Simulation summary

compound, symmetry, system, theory, remark, result, lab value
Sn2PbSi, P2_1/m, "Sb_Pb, 1 in 8", PET-MAD-S 1.6 (machine-learned potential), -, substitutional energy -0.20 eV, -
VNbSe4, P-6m2, "Mo_Nb, 1 in 4", SevenNet-0 (machine-learned potential), doubtful: it includes the strain energy of another functional's geometry, substitutional energy 0.36 eV, -
RuCoPdNiSi8, Cm, -, MACE-MPA-0 (machine-learned potential), -, Debye temperature from elastic constants 324.4 K, -
RbFe2Bi2, I4/mmm, "(101) surface plane, 3.5 Å film", GGA-PBEsol, -, magnetization M 1.00 μB/atom, -
GaAl2P3, P3m1, "(11-20) surface plane, 5.8 Å film", PET-OMat-S (machine-learned potential), -, surface energy per unit area 0.89 J/m², -
Al6PN2As3, P31m, -, LDA, -, enthalpy of formation -0.68 eV per atom, -
TiSiN2O, Cm, -, GGA-PBEsol, -, D_calc 3.062 g/cm^3; average nearest-neighbor distance 1.722 angstrom; unit-cell edge length a 5.313 angstrom; b lattice parameter 9.570 angstrom; lattice constant c 5.195 angstrom; lattice parameter β (conventional cell) 99.87 deg, -
B2NP, P3m1, "(11-20) surface plane, 4.3 Å film", PET-MAD-S 1.6 (machine-learned potential), -, surface energy per unit area 0.57 J/m², -
Mg3SSe2, P-3m1, "(10-10) surface plane, 13.1 Å film", LAK, -, CBM depth below vacuum 3.55 eV, -
Si4Ge3C, P-43m, -, LDA, -, density of states N(E) averaged over approximately E_F ± 0.4 eV 0.083 states/eV per atom, -
Ti2PBr, P-6m2, "Se substituting for Br, under +2% of biaxial strain in the (0001) plane (on the ordered crystal's own axes), 11.1% Se", GGA-PBE, -, unit-cell edge length a 3.415 angstrom; lattice constant c 6.915 angstrom; mean dopant–neighbour distance over the 6 closest atoms 2.688 angstrom; relative variation of the volume per atom -0.921 %, -
beta-TaNO, -, "(001) surface plane, 10.3 Å film", r²SCAN, -, calculated minimum direct band gap 2.211 eV, "bulk TaNO (P21/c): smallest direct gap = 2.67 eV (powder, optical)"